First-principles data

According to HSE06@PBE, Ca3ZnO4 in Imm2 has a calculated E_gap of 3.75 eV.

At the GW (G0W0@PBE) level, HfSSe in R3m shows a calculated E_gap of 0.79 eV.

At the vdW-DF level, TaWSe4 in C2/m (+1% uniaxial strain along [001]) shows a calculated E_gap of 0.00 eV.

At the LDA+U level, NiAs2O6 in P-31m (+2% biaxial strain in the (0001) plane) shows a calculated E_gap of 1.52 eV.

At the PBE level, ScBa2NbO6 in Amm2 shows a calculated E_gap of 1.68 eV.

According to HSE06@PBE, Ga3AlO6 in Cm (+3% biaxial strain in the (001) plane, other dimensions held) has a calculated E_gap of 3.96 eV. As measured, Al0.5Ga1.5O3 (alloy, monoclinic beta, C2/m) has a band gap of 5.15 eV (film, XPS energy loss onset).

According to PBEsol, BiP4TaO10 in Pc has a calculated E_gap of 1.32 eV.

At the PBEsol level, CoIn3 in P6_3/mmc shows a calculated E_gap of 0.00 eV.

According to PBE+U, CuSeO4 in Cmcm has a calculated E_gap of 0.25 eV.

At the PBEsol level, HfZrTi2O8 in Pm shows a calculated E_gap of 3.27 eV.

According to AM05, PdPtGe2 in P4mm (started as Pmm2) has a calculated E_gap of 0.00 eV.

At the r2SCAN+rVV10 level, HfTaCSi in R3m shows a calculated E_gap of 0.00 eV.

According to r2SCAN, PdAg7 in Pmm2 has a calculated E_gap of 0.00 eV.

According to LAK, an atomically thin sheet of Si has a calculated E_gap of 0.00 eV.

At the PBE+D3(BJ) level, TiVS2Se2 in P2/m shows a calculated E_gap of 0.00 eV.

According to PBE, an atomically thin sheet of Pt3Te2 (+2% biaxial strain in its plane) has a calculated E_gap of 0.00 eV.

At the PBEsol level, Ba2ZrSnSe6 in P4/mmm shows a calculated E_gap of 0.00 eV.

At the GW (G0W0@PBE) level, α-GeSe in Pnma shows a calculated E_gap of 1.17 eV. Experiment gives it a band gap of 1.2 eV (optical).

According to LDA, KSn2Cl5 in I4/mcm (at 4 GPa) has a calculated E_gap of 2.39 eV.

According to vdW-DF-C09, LiIrGa2 in Fm-3m (+3% biaxial strain in the (001) plane) has a calculated E_gap of 0.00 eV. As measured, unstrained LiIrGa2 (Fm-3m) has a band gap of 0 eV (a metal, no gap).

According to GW (G0W0@PBEsol), Bi2Te3 in R-3m (+1.5% biaxial strain in the (0001) plane) has a calculated E_gap of 0.37 eV. In experiments on unstrained Bi2Te3 (tellurobismuthite, R-3m), the band gap is 0.15 eV.

At the PBE0 level, LiCuClBr in R3m shows a calculated E_gap of 3.78 eV.

According to GLLB-SC, trirutile MgSb2O6 (+3% biaxial strain in the (001) plane) has a calculated E_gap of 2.76 eV. Measurements on unstrained MgSb2O6 (P42/mnm) find an optical gap of 4.3 eV (powder, optical).

At the HSE06@PBE level, Si2N2O in Cmc2_1 (+2% uniaxial strain along [100]) shows a calculated E_gap of 6.20 eV.

At the HSEsol level, Al2NP in P3m1 (at 5 GPa) shows a calculated E_gap of 0.22 eV.

At the PBE level, Ga6PAs2Sb3 in Pm (+0.75% uniaxial strain along [001]) shows a calculated E_gap of 0.00 eV.

According to PBE, MgV2O6 in C2/m has a calculated E_gap of 2.53 eV.

At the PBEsol level, RbWP2F in P4/mmm shows a calculated E_gap of 0.00 eV.

At the HSE06@PBE level, Zn4SeS3 in P-43m shows a calculated E_gap of 3.03 eV.

According to PBEsol0, LaCuOSe in P4/nmm (-0.5% biaxial strain in the (110) plane) has a calculated E_gap of 3.34 eV. Experimentally, unstrained LaCuOSe (ZrCuSiAs type, P4/nmm) has a band gap of 2.8 eV.

According to AM05, AgCrS2 in C2/m (-2.4% biaxial strain in the (001) plane) has a calculated E_gap of 0.34 eV.

According to HSEsol, YScAlN3 in Pm has a calculated E_gap of 1.57 eV.